formula, space group, case, theory, remark, result, measured
bismuth(III) sulfide, R-3m, "sheet, 2 layers", LDA, -, electron affinity 5.64 eV, -
SbCrO3, R32, -, PBE+U, -, largest spin moment on one atom 3.006 μB, -
Si5C3, P-43m, -, revPBE, doubtful, elastic Debye temperature 859.8 K, -
ZrTi2N3 (010) surface, Immm, 6.6 Å film, PET-OMAD-S (machine-learned potential), -, surface energy 1.33 J/m², -
Rb2CdHgF6, Fm-3m, -, WC, -, mean electron effective mass 0.41 electron masses, -
RuCoGeSi, P2_1, -, LDA, -, density of states within about 0.2 eV of the Fermi level 0.707 states/eV per atom; spin polarisation near the Fermi level -13.91 %; largest spin moment on one atom 0.495 μB, -
ScV4N5 (101) surface, P4/mmm, 5.6 Å film, PBE, "doubtful: the cells may differ in a second way, such as a distortion that only some of them made, so their differences needn't come from the stated change", surface energy 1.42 J/m², -
PtPdSi2, P21/m, "(010) surface, 3.6 Å film", PBE, -, surface energy 1.14 J/m², -
sodium aurate (100) surface, C2/m, 11.9 Å film, PBE+D4, -, ionization potential 5.56 eV, -
Sr3CuFe2O6, Pmmm, -, WC, doubtful: it includes the strain energy of another functional's geometry, formation energy -1.98 eV per atom, -
chalcopyrite zinc tin phosphide (110) surface, I-42d, 6.0 Å film, PBEsol, -, ionization potential 5.18 eV, ZnSnP2 (I-42d): ionisation energy = 5.2 eV
Sn2S3Se, Ima2, "neutral Sn self-interstitial, 24-atom cell, from the pure elements", PET-MAD-S 1.6+D3(BJ) (machine-learned potential), -, formation energy 0.73 eV, -